DFT results

tetragonal Ir4Cu(101) surface (space group I4/m, tetragonal), 12.8-Å-thick slab; DFT-LDA (remark: doubtful: it includes the strain energy of another functional's geometry); γ_surf: 3.34 J/m²
tetragonal YSc4Pd5(110) surface (space group P4/mmm, tetragonal), 7.0-Å-thick slab; DFT (r2SCAN); E_vac − EF: 3.58 eV
tetragonal Sr2Pt4NiGe3 (space group P-4m2, tetragonal), neutral nickel-on-platinum antisite (Ni_Pt) (site 3 of 3), 30-atom supercell; DFT (PBEsol); near-Fermi-level density of states (DOS, window half-width ≈ 0.4 eV): 0.708 states/eV per atom
Ba2PdGe, thin (11-20)-oriented layer, approximately 9 Å thick, indexed in the ordered unit cell, with Ni on the outermost Pd sites; vdW-DF-cx; E_vac − EF: 1.70 eV
orthorhombic Ta2WPt (space group Ama2, orthorhombic); DFT (PBEsol); calculated energy band gap: 0.00 eV
Zr2Co2Sn, (100) film, about 11 Å thick (on the ordered crystal's own axes), with Mn for the outermost Co; HISS; total magnetic moment per atom: 0.68 Bohr magnetons per atom
TiS3 (space group P21/m); r2SCAN+rVV10; lattice parameter along the a axis: 4.994 Å; b-axis length: 3.405 Å; cell parameter along the c axis: 8.816 Å; angle β between the conventional lattice vectors a and c: 97.39 °; vs experiment: a = 4.948, b = 3.379, c = 8.748 Å (single crystal, single-crystal X-ray diffraction, on the paper's own axes)
orthorhombic SrCaAg3(010) surface (space group Cmcm, orthorhombic), 13.9-Å-thick slab; r2SCAN+SOC (remark: doubtful: it includes the strain energy of another functional's geometry); γ_surf: 0.56 J/m²
tetragonal MgIn4Ga4(001) surface (space group I4/mmm, tetragonal), 7.1-Å-thick slab; DFT (r2SCAN) (remark: doubtful); near-Fermi-level density of states (DOS, window half-width ≈ 0.2 eV): 0.216 states/eV per atom
In2Ga6AsSb7 (space group P1); DFT-LDA; calculated energy gap between occupied and unoccupied states: 0.000 eV
ullmannite-type IrBiTe(001) surface, 13.0-Å-thick slab; HSE12; E_vac − E_VBM: 5.01 eV
RbCaSb, thin (100)-oriented layer, about 11 Å thick, with magnesium in place of the outermost calcium; hybrid DFT (HSE06); calculated energy band gap: 1.52 eV
orthorhombic Ca6PdAu5(010) surface (space group Cmmm, orthorhombic), 22.6-Å-thick slab; DFT (r2SCAN); near-Fermi-level density of states (DOS, window half-width ≈ 0.2 eV): 0.647 states/eV per atom
rhombohedral NiAgCu2(11-20) surface (space group R3m, rhombohedral), 7.9-Å-thick slab; HISS (remark: doubtful: it includes the strain energy of another functional's geometry); γ_surf: 0.81 J/m²
rhombohedral BaRh2Zn (space group R-3m, rhombohedral), silver atom occupying a rhodium lattice site (Ag_Rh), 25% Ag-doped; DFT-LDA; near-Fermi-level density of states (DOS, window half-width ≈ 0.4 eV): 0.622 states/eV per atom
monoclinic NbP2 (space group C2/m, monoclinic); PET-OMat-S (machine-learned potential); formation energy: -0.63 eV atom⁻¹